Compound	Space group	Case	Functional	Remark	Calculated band-gap energy [eV]	measured
AlFeCuTi	F-43m, no. 216	-	PBEsol+DMFT	-	0.00	-
FeLa2BaS5	I4/mcm, no. 140	non-spin-polarized	HSE06	-	1.33	-
half-Heusler CoVGe	-	-	N12-SX	-	1.56	-
Ni4PdCo3	C2/m, no. 12	(100) in-plane biaxial strain of +2%, no out-of-plane cell relaxation	r2SCAN	-	0.00	-
HgCuAgGeTe4	I-4, no. 82	+0.8% strain applied along the [110] axis	optPBE-vdW	-	0.00	-
Ir6RhMn	Fmmm, no. 69	-	GAM	-	0.00	-
Al2NP	Pmma, no. 51	-	r2SCAN+D3(BJ)	doubtful: the cells may differ in a second way, such as a distortion that only some of them made, so their differences needn't come from the stated change	0.69	-
MnGdSi	P4/nmm, no. 129	ε_biax = -0.5% in the (100) plane	r2SCAN	-	0.00	-
CeRbS2	R-3m, no. 166	shear strain of +2.25% between the [11-20] and [0001] directions	r2SCAN+SOC	-	0.52	-
PbPt2SrGe	P4/nmm, no. 129	-	PBEsol	-	0.00	-
β-Li3TaO4	C2/c	-	DD-RSH-CAM	-	7.75	smallest direct gap = 4.85 eV (diffuse reflectance)
Hf2LaNaO6	P4/mmm, no. 123	-	HSEsol	-	5.02	-